Calculated properties

| Formula | Symmetry | System | measured | Theory | Remark | Result |
|---|---|---|---|---|---|---|
| germanium carbide | - | two-dimensional (2D) nanosheet, 2L, θ = 180°, C atop Ge | - | rev-vdW-DF2 | - | EA 3.25 eV |
| ScGaIn2O6 | P-6m2 | 1 + 1 superlattice | - | HSEsol | - | calculated electronic band gap 3.40 eV |
| GeSiSn | Pmma, no. 51 | superlattice with 1/1 periodicity | - | revPBE | - | calculated electronic band gap 0.00 eV |
| PtSeTe | - | two-dimensional (2D) nanosheet | - | PBE+D3(BJ) | - | heat of formation -0.17 eV per atom |
| SSeSn | - | two-dimensional (2D) nanosheet, 2L, θ = 180°, S atop Se | - | HSE03 | doubtful | VBM depth below vacuum 6.08 eV |
| Zn2AsBr | - | sheet, two layers, turned 180°, Br over Br | - | PBE+D3(BJ) | - | a 4.118 Å; mean distance to the closest neighbouring atom 2.447 Å; distance between the outermost atomic planes 10.36 Å; interlayer separation d (center to center) 6.749 Å |
| AlAsGaN | P3m1, no. 156 | - | - | WC | - | atomic volume 16.4 Å³ per atom |
| defect chalcopyrite mercury thiogallate | - | - | band gap 2.79 eV | DFT-PBEsol | - | calculated electronic band gap 1.62 eV |